Simulation summary

## wulfenite (lead molybdate) [I4_1/a]
LAK results
elastic stiffness constant C33: 97.2 GPa
elastic stiffness constant C44: 27.3 GPa
elastic stiffness constant C66: 37.6 GPa
experimental value: C33 91.7 GPa (experiment of Coquin 1971), C44 26.7 GPa (wulfenite, 298 K), C66 33.7 GPa (wulfenite, 298 K)

## scheelite-type PWO, using the r²SCAN-relaxed structure
r²SCAN with independent particles and HSE06's gap, at long wavelengths results
n: 2.17
optical birefringence: 0.0577
experimental value: refractive index 2.3 (single crystal), size of the birefringence 0.08 (stolzite, at 589 nm)

## AgSe2Tl [P-31m]
SCAN results
formation energy: 0.10 eV atom⁻¹

## rock salt sodium iodide
vdW-DF3-opt2 results
cell parameter a: 6.411 Å
experimental value: a = 6.47 Å (fcc, 298 K)

## scheelite-type BaWO4 [I41/a]
HSE06 results
remark: of the electrons alone, at long wavelengths
n: 1.77
optical birefringence: 0.00303
experimental value: refractive index 1.84 (tetragonal, at 1064 nm)

## TlHgCl3 [Pnma]
r²SCAN+D3 results
remark: D3 may have made this false
theoretical band gap: 2.94 eV
experimental value: band gap 2.74 eV (single crystal, 292 K, optical absorption edge)

## CaB6 (calcium hexaboride) [Pm-3m]
r²SCAN0 results
average volume per atom: 10.1 Å^3/atom
experimental value: volume 10.21 Å³/atom (diffraction)

## EuLiPSe4 [Ama2]
LDA results
spin magnetic moment of Eu: 6.70 Bohr magnetons

## Cr5Ge3 [I4/mcm]
vdW-DF3-opt2 results
average volume per atom: 12.5 Å^3/atom

## GeS3Sn [P2_1/c]
r²SCANh results
theoretical band gap: 2.55 eV
experimental value: band gap 2.23 eV

## Mo2BC (molybdenum borocarbide) [Cmcm]
BEEF-vdW results
polycrystalline shear modulus G: 186 GPa
isotropic Young's modulus: 466 GPa
isotropic transverse contraction ratio: 0.252
elastic stiffness constant C11: 520 GPa
elastic stiffness constant C12: 201 GPa
elastic stiffness constant C13: 211 GPa
experimental value: Young's modulus 460 GPa (orthorhombic)

## La2S3 [Pnma]
MS2 results
formation energy: -2.37 eV atom⁻¹
experimental value: formation enthalpy -1184.1 kJ/mol (rhomb, 298 K)